PET-MAD-S 1.6 (machine-learned potential) run on CuPt-ordered InGaP2 in R3m, (11-20) surface, 6.0 Å film finished: surface formation energy = 0.79 J m⁻²
PBE run on orthorhombic PtSi (010), 5.5-Å-thick slab finished: surface formation energy = 1.40 J m⁻²
PBE0@PBE run on AgNO2 in Imm2, sheet, thickness of 3 layers finished: E_vac − E_CBM = 4.80 eV
PET-OMat-S (machine-learned potential) run on β-BiI in C2/m, Se_I (site 1 of 2), on 1 of 12 sublattice sites (remark: doubtful: it includes the strain energy of another functional's geometry) finished: substitution energy E_sub = 0.47 eV
HSE06 run on ordered InTe0.5Se0.5 in P63mc, sheet, thickness of 2 layers (remark: doubtful) finished: E_vac − E_CBM = 4.00 eV
WC run on rock-salt CrN (remark: not the ground state) finished: electronic density of states near the Fermi level (within about 0.2 eV) = 1.199 states/eV per atom, mean Fermi velocity ⟨vF⟩ = 2.347 10⁵ m/s, near-EF spin polarization = 66.34 %, max. atomic spin moment ms = 2.134 μ_B [experiment: ordered moment = 2.4 μB (for Cr, in the orthorhombic phase below the Néel point, by neutron diffraction)]
LDA run on InGa4Sb5 in Cm finished: theoretical energy band gap = 0.00 eV
PBEsol run on YSc3B8 (yttrium scandium boride) in P6/mmm, C_B (site 1 of 2), on 1 of 16 sublattice sites finished: electronic density of states near the Fermi level (within about 0.4 eV) = 0.293 states/eV per atom
PBE run on ordered Sn0.5Si0.5O2 in P21 finished: theoretical maximum bandgap in the neighbourhood of the Fermi energy = 2.513 eV, theoretical energy gap between occupied and unoccupied states = 2.513 eV
PBE run on Co2ZrSi2 (cobalt zirconium silicide) in I4/mmm finished: electronic density of states near the Fermi level (within about 0.2 eV) = 0.549 states/eV per atom
rev-vdW-DF2 run on TaMoSe2Te2 in P3m1, Bi_Mo, on 1 of 4 sublattice sites finished: electronic density of states near the Fermi level (within about 0.4 eV) = 0.634 states/eV per atom
r2SCAN run on ordered In0.75Ga0.25P in Amm2 finished: θD^el = 329.7 K
optB86b-vdW run on TaAl intermetallic in P-6m2, (11-20) facet, 8.8-Å-thick slab (remark: doubtful: it includes the strain energy of another functional's geometry) finished: surface formation energy = 2.34 J m⁻²
PBEsol run on CoAu3Cu2Sn6 intermetallic in P-3m1, (10-10) facet, 3.6-Å-thick slab finished: WF = 4.48 eV
PBE run on Ag2CuAl2 intermetallic in C2/m, (001) facet, 9.3-Å-thick slab (remark: doubtful) finished: electronic density of states near the Fermi level (within about 0.2 eV) = 0.311 states/eV per atom
PBE+D3(BJ) run on ZrS2 in P-3m1, sheet, 3 layers finished: E_vac − E_CBM = 5.39 eV
PBE run on La2Au2SnAs (lanthanum gold tin arsenide) in P-6m2, (11-20) facet, 7.0-Å-thick slab finished: electronic density of states near the Fermi level (within about 0.2 eV) = 0.439 states/eV per atom
PBEsol run on SbAsTa2O8 in P1 finished: total (electronic + ionic) dielectric constant = 22.8
r2SCAN run on W2MoGeSi5 in Cm, Ge_Si[0] (next to 1 Mo, 5 Si and 4 W), 27-atom supercell finished: electronic density of states near the Fermi level (within about 0.4 eV) = 0.113 states/eV per atom
HSE06@PBE run on ordered BiSbSe0.5Te2.5 in Pm finished: theoretical energy band gap = 0.63 eV
PBE run on NiAl intermetallic, (11-20) film, approximately 8 Å thick, {110} in cubic notation, with tin replacing the outermost aluminum finished: average nearest-neighbor distance ⟨dNN⟩ = 2.461 Å, thickness between the outermost atoms = 7.757 Å, nearest-neighbour separation between a substitutional atom and the host film = 2.600 Å
PBE run on ordered Sc0.75Al0.25N in I4/mmm, N_i[0], 32-atom supercell finished: theoretical energy gap between occupied and unoccupied states = 0.000 eV
PET-OMat-S (machine-learned potential) run on CaBi2 intermetallic in Cmcm finished: mean atomic volume = 31.7 Å3/atom [experiment: volume = 30.82 Å³/atom (diffraction)]
PBE run on ordered Mo0.25W0.75Te2, sheet finished: average nearest-neighbor distance ⟨dNN⟩ = 2.751 Å, thickness between the outermost atoms = 4.176 Å, a-axis length = 6.969 Å, b = 12.64 Å, average bond length from Mo to its 8 closest atoms = 2.797 Å, average bond length from W to its 8 closest atoms = 2.797 Å